1. copper(II) metavanadate [P1̄, #2], (010) in-plane biaxial strain of +0.75%: PBE total magnetic moment per atom 0.11 μB/atom
2. Al2PAs [P-4m2]: PBE0@PBE calculated energy gap 2.58 eV
3. ordered Cd₂P₃I₀.₅Cl₀.₅ [C2, #5], (010) in-plane biaxial strain of -1.6%: r2SCAN volume per atom 23.0 Å3/atom
4. ordered Si₀.₅Sn₀.₅ [F4̄3m, #216]: HSE06 calculated minimum direct energy gap 1.417 eV
5. WReO₆ (tungsten rhenium oxide) [P4/mmm, #123], +3% [001] uniaxial strain: LDA N(E) within ~0.2 eV of E_F 0.172 states/eV per atom
6. CuPt-ordered InP₀.₅As₀.₅, -0.5% [0001] uniaxial strain: PBE+D3(BJ) wavenumber of the lowest-lying optical phonon at the Brillouin zone centre (negative if imaginary) 42.43 cm⁻¹
7. ScInGaN₃ (scandium indium gallium nitride) [Imm2, #44]: WC calculated minimum direct energy gap 1.396 eV
8. ordered In₁.₅Ga₀.₅O₃ [R3, #146], (0001) in-plane biaxial strain of -2.4%: HSE06 calculated energy gap 3.25 eV
9. BaWO₃ (barium tungsten oxide) [Pm3̄m, #221]: AM05 N(E) within ~0.2 eV of E_F 0.324 states/eV per atom
10. CuMnSb (copper manganese antimonide) [I4̄m2, #119], -4.5% [100] uniaxial strain: LDA calculated energy gap 0.00 eV; vs experiment: unstrained CuMnSb (F-43m): band gap 0 eV (a metal, no gap)
11. Ho₄DyMn₂Sb (holmium dysprosium manganese antimonide) [I4/mcm, #140]: PBE E_form -0.23 eV atom⁻¹
12. AlB6N7 [Fmm2]: r2SCAN+rVV10 calculated minimum direct energy gap 4.155 eV